Q: What does evGW0 give for MgGa2SiN4 (I-42m)?
A: The theoretical energy gap is 4.82 eV.

Q: What does r2SCAN give for Ti9C2O4 (P-3c1)?
A: The theoretical energy gap is 0.00 eV.

Q: What does DD-RSH-CAM with spin-orbit coupling give for BiGa<sub>2</sub>S<sub>4</sub> (P4/nnc, tetragonal)?
A: The theoretical energy gap is 2.81 eV.

Q: What does HSE06 give for breyite (CaSiO<sub>3</sub>)?
A: The theoretical energy gap is 6.59 eV.

Task: estimate the r2SCAN result for Ca<sub>2</sub>Pd<sub>5</sub>Cu<sub>5</sub> (Pmmm, orthorhombic).
Answer: theoretical energy gap 0.00 eV

Task: estimate the HSE06 result for SrGa<sub>2</sub>B<sub>2</sub>O<sub>7</sub> (Cmcm, orthorhombic).
Answer: theoretical energy gap 5.99 eV

Task: estimate the HSE06 result for CsCuTe<sub>3</sub> (C2/c, monoclinic).
Answer: theoretical energy gap 0.99 eV

Q: What does HSE06+D3 give for chalcopyrite MgSnAs<sub>2</sub>?
A: The theoretical energy gap is 1.47 eV.

Q: What does HSE06 give for TiSi<sub>29</sub>N<sub>40</sub> (Pm, monoclinic)?
A: The theoretical energy gap is 4.01 eV.

Task: estimate the HSE06 result for CuGaTeS (Cc, monoclinic).
Answer: theoretical energy gap 1.68 eV

Q: What does HSE06 give for Ga<sub>32</sub>Al<sub>15</sub>SbO<sub>72</sub> (P3, trigonal)?
A: The theoretical energy gap is 2.62 eV.

Task: estimate the r2SCANh result for BaHfN<sub>2</sub> (P4/nmm, tetragonal).
Answer: theoretical energy gap 2.32 eV
As measured, it has a band gap of 2.17 eV (polycrystal, optical absorption edge).

Task: estimate the r2SCAN result for Mn<sub>2</sub>Co<sub>3</sub>Si (P-3m1, trigonal).
Answer: theoretical energy gap 0.00 eV

Task: estimate the DD-r2SCANH with spin-orbit coupling result for Cu<sub>2</sub>BeSnS<sub>4</sub> (I-42m, tetragonal).
Answer: theoretical energy gap 1.05 eV

Q: What does HSE06 give for Na<sub>2</sub>MgSnTe<sub>4</sub> (I-42m, tetragonal)?
A: The theoretical energy gap is 1.26 eV.

Task: estimate the r2SCAN result for ScNi<sub>6</sub>Ge<sub>4</sub> (P-6m2, hexagonal).
Answer: theoretical energy gap 0.00 eV